Calculated properties

Experimentally, ZrCl3 (P63/mcm) has a = 6.36 Å (β-TiCl3 type, X-ray diffraction). Calculations on hexagonal zirconium trichloride (P63/mcm) with LAK yield an a-axis lattice constant of 6.386 Å and a length of lattice vector c of 6.112 Å.

In the lab, Mo (Im-3m) shows a = 3.15 Å. Calculations on Mo (Im-3m) with PBE0 yield an a-axis lattice constant of 3.138 Å.

In the lab, CuFeO2 (R-3m) shows a = 3.04, c = 17.12 Å (F5_1 type). Calculations on 3R-cuprous ferrite with HSEsol yield an a-axis lattice constant of 3.006 Å and a length of lattice vector c of 17.031 Å.

As measured, BiSbTeSe2 (R3m) has a = 4.16, c = 29.41 Å (powder XRD of crushed crystals). Calculations on BiSbTeSe2 (R3m) with PBE0 yield an a-axis lattice constant of 4.173 Å and a length of lattice vector c of 31.225 Å.

Experiment gives ErPdSb (F-43m) a = 6.472 Å (single crystal, single-crystal X-ray diffraction). Calculations on MgAgAs-type ErPdSb with revTPSS yield an a-axis lattice constant of 6.477 Å.

Experiment gives SbTeI (C2/m) a = 13.698, b = 4.229, c = 9.191 Å (monoclinic, single crystal, single-crystal XRD, on the paper's own axes). Calculations on monoclinic antimony telluroiodide (C2/m) with revTPSS yield an a-axis lattice constant of 14.168 Å, a unit-cell parameter b of 4.225 Å, a length of lattice vector c of 9.334 Å and an angle β between lattice vectors a and c of 129.68 deg.

When YNiSb (F-43m) is measured, a = 6.312 Å (diffraction). Calculations on YNiSb (F-43m) with revTPSS yield an a-axis lattice constant of 6.287 Å.

Calculations on tetragonal Rh2TiSn (I4/mmm) with MS2 yield an a-axis lattice constant of 4.094 Å and a length of lattice vector c of 7.327 Å.

With revPBE, we obtain for CoFe2O4 (Imma) an a-axis lattice constant of 5.986 Å, a unit-cell parameter b of 5.886 Å and a length of lattice vector c of 8.458 Å.

In experiments on NbC (Fm-3m), a = 4.467 Å (X-ray diffraction). With r2SCAN0, we obtain for rocksalt niobium carbide (Fm-3m) an a-axis lattice constant of 4.454 Å.

When Cs3Sb2I9 (P-3m1) is measured, a = 8.407, c = 10.399 Å (layered polymorph, 300 K, powder XRD). With revTPSS, we obtain for layered cesium antimony iodide an a-axis lattice constant of 8.566 Å and a length of lattice vector c of 10.528 Å.

Measurements on Sn (Fd-3m) find a = 6.489 Å (alpha). Calculations on diamond cubic tin with MS2 yield an a-axis lattice constant of 6.536 Å.